Computed values

formula, symmetry, case, method, remark, result, measured
Ta-Nb-Co compound Ta2NbCo9, P4/mmm, -, MACE-MPA-0 (machine-learned potential), -, C44 149.4 GPa, -
Nb3Cr3Ga2, Pmm2, -, optB88-vdW, doubtful: it includes the strain energy of another functional's geometry, heat of formation 0.00 eV per atom, -
ordered Hf0.5Zr0.5O2, Pc, -, GGA-PBEsol, without LO-TO splitting, highest Γ-point phonon frequency 746 cm-1, -
LaLuO3, Pnma, +3% uniaxial strain along [001], PBE0@PBE, -, theoretical minimum direct band gap 8.071 eV, "unstrained LaLuO3 (perovskite, Pnma): optical gap = 5.6 eV"
thorium cerium oxide (Th2CeO6), Immm, -1.6% uniaxial strain along [001], r²SCAN, -, lattice parameter a 3.958 Å; lattice constant b 5.562 Å; c 11.58 Å; D_calc 9.118 g cm⁻³; average nearest-neighbor distance 2.369 Å; distance from cerium to the closest atom in its first coordination shell 2.354 Å, -
lithium niobium sulfide (Li3NbS4), P-43m, +0.75% biaxial strain in the (001) plane, GGA-PBEsol, -, D_calc 1.824 g cm⁻³; average nearest-neighbor distance 2.361 Å; distance from sulfur to the closest atom in its first coordination shell 2.266 Å; maximum first-shell S–neighbour separation r_max 2.524 Å; out-of-plane strain ε_⊥ for the (001) orientation -0.068 %, "unstrained Li3NbS4 (rock salt): density = 2.92 g/cm³ (powder, mechanochemically prepared, may contain amorphous phase, gas pycnometry)"
magnesium gold gallium antimonide (Mg3Au3GaSb), R3m, -, GGA-PBE, -, D_calc 8.534 g cm⁻³; average nearest-neighbor distance 2.742 Å; lattice parameter a 4.530 Å; c 28.10 Å; mean first-shell distance ⟨R⟩ for the Mg site 3.098 Å, -
Mn3S2Se, I-4m2, spins ferromagnetic, GGA-PBE, doubtful, heat of formation -0.40 eV per atom, -
CdMnTe2, Cm, -1.5% biaxial strain in the (001) plane, GGA-PBEsol, -, theoretical VBM–CBM gap 0.84 eV, "unstrained CdMnTe2 (alloy, F-43m): band gap = 2.1 eV (293 K, optical absorption edge)"
lithium vanadium fluoride (LiVF4), I4_1/a, spins ferromagnetic, r²SCAN, -, maximum atom-resolved spin moment 1.850 Bohr magnetons, -
Au-Cu-Ga compound AuCu9Ga2, P3m1, +1.6% biaxial strain in the (0001) plane, GGA-PBE, -, out-of-plane strain ε_⊥ for the (0001) orientation -1.486 %, -
tetragonal perovskite BaTiO3, -, +0.5% uniaxial strain along [100], MACE-MPA-0 (machine-learned potential), -, mean atomic volume 13.4 Å^3/atom, unstrained BaTiO3 (P4mm): volume = 12.86 Å³/atom (diffraction)